Calculated properties

zirconium(III) nitride (space group No. 187) by DFT (PBEsol) => volume per atom 12 A^3/atom [measured: ZrN (Fm-3m): volume = 11.99 Å³/atom (diffraction)]
CoMnNiPd (space group No. 25), -3% biaxial strain in the (001) plane by DFT-LDA (remark: doubtful) => volume per atom 11 A^3/atom
HgSeTeZn (space group No. 25), +3% biaxial strain in the (001) plane by DFT (PBE) => volume per atom 31 A^3/atom
CSiSn₂ (space group No. 160), at 6 GPa by r2SCAN+rVV10 => volume per atom 18 A^3/atom
paraelectric caesium dihydrogen phosphate, -3% uniaxial strain along [001] by PET-MAD-S 1.6 (machine-learned potential) => volume per atom 14 A^3/atom [measured: unstrained CsH2PO4 (P21/m): volume = 14.67 Å³/atom (diffraction)]
zinc-blende CdSe (space group F-43m), -3% uniaxial strain along [001] by bond-order (force field) => volume per atom 27 A^3/atom [measured: unstrained CdSe (P63mc): volume = 28.05 Å³/atom (diffraction)]
AuSbSSe (space group Amm2), at 0.5 GPa by DFT (PBE) => volume per atom 22 A^3/atom
Pb4SSe3 (space group Pmm2) by vdW-DF2 => volume per atom 33 A^3/atom
MoTe₄W (space group No. 187), -0.8% biaxial strain in the (0001) plane by DFT-LDA => volume per atom 24 A^3/atom
Hf₃O₈Zr (space group No. 38) by DFT (PBE) => volume per atom 11 A^3/atom
TiNb2N3 (space group I4/mmm) by DFT (PBE) => volume per atom 10 A^3/atom
2H-CuO₂Y (space group No. 194), at 3 GPa by DFT (PBE) => volume per atom 15 A^3/atom
SrZrO3 (space group P4mm) by DFT (PBE) => volume per atom 15 A^3/atom [measured: SrZrO3 (Pnma): volume = 13.79 Å³/atom (diffraction)]
Fe₂MnNi₂ (space group No. 107), +1% uniaxial strain along [001] by DFT (PBE) => volume per atom 11 A^3/atom
Al₂InP₃ (space group No. 8) by GFN1-xTB (tight binding) => volume per atom 23 A^3/atom
gold by DFT (PBEsol) => volume per atom 17 A^3/atom [measured: volume = 16.96 Å³/atom (diffraction)]